Simulation summary

| crystal | symmetry | case | method | net spin moment [μB/atom] | expt. |
|---|---|---|---|---|---|
| K2V2OF10 | No. 13 | - | r2SCAN | 0.00 | - |
| KCrP2O7 | No. 5 | constrained to the KCrAs2O7 lattice | HSE06 | 0.27 | - |
| MnCl2 | P-3m1 | on the lattice of TiCl2 | PBEsol | 1.67 | - |
| CrGaS2Cl2 | No. 25 | constrained to the CrGaS2Br2 lattice | rev-vdW-DF2 | 0.50 | - |
| IrCuF8 | No. 44 | uniaxially strained by -0.75% along [100] | PBE | 0.20 | - |
| calcite-type VBO3 | - | ferromagnetic order | AM05 | 0.40 | VBO3 (R-3c): net moment = 0.362 μB/atom (from static magnetisation) |
| Be3MnCoZn3 | No. 115 | sheared by +4.5% between the [110] and [001] axes | PBE | 0.26 | - |
| AlVN2H | No. 187 | (0001)-plane biaxial strain: +2%, cell clamped out of plane | PBEsol | 0.15 | - |
| TiVO4 | No. 119 | relaxed from the Imm2 structure | r2SCAN | 0.17 | - |
| MoFeSn | No. 194 | under biaxial strain of -2% in the (0001) plane | SCAN | 0.00 | - |
| LiCu2F5 | No. 63 | uniaxially strained by +1.2% along [001] | PBEsol | 0.25 | - |
| Co7PtPd6 | No. 123 | 12 GPa | WC | 1.07 | - |